SevenNet-0 (machine-learned potential) run on VMo2Si3C6 in P3m1 finished: volume = 11 Å³ per atom
DFT (r2SCAN) run on ordered Sn1.5Si1.5C2 in Imm2, No. 44 finished: volume = 16 Å³ per atom
DFT (r2SCAN) run on IrAg7 in Fm-3m, at 12 GPa finished: volume = 16 Å³ per atom
DFT (LDA) run on MgPb2SnS4 in C2/m, No. 12 finished: volume = 23 Å³ per atom
hybrid DFT (HSE06) run on Ce2FeNiN in P4/mmm finished: volume = 17 Å³ per atom
DFT-PBEsol run on FeCoMn in Pnma, +1% uniaxial strain along [010] finished: volume = 10 Å³ per atom
Stillinger-Weber (force field) run on ordered Cd0.25Hg0.75Te in I-42m, No. 121 finished: volume = 34 Å³ per atom
MACE-MPA-0 (machine-learned potential) run on TiNi2Si6 in Immm, No. 71, (010) plane strained biaxially by -2% finished: volume = 14 Å³ per atom
EAM (force field) run on FeCo4Cu3 in Pmmm, No. 47, (100) plane strained biaxially by +2% finished: volume = 12 Å³ per atom
DFT-PBEsol run on double perovskite Cs2AgAsCl6 in Fm-3m finished: volume = 27 Å³ per atom
r²SCAN+D3(BJ) run on SnF2O3S2 in P3121, No. 152 finished: volume = 15 Å³ per atom
HSE06+D3 run on C8H10 in Pbca, No. 61, (100) plane strained biaxially by -3% (remark: doubtful: two programs disagree under rVV10) finished: volume = 9 Å³ per atom; vs experiment: unstrained C8H10 (Pbca): volume 9.77 Å³/atom (150 K, diffraction)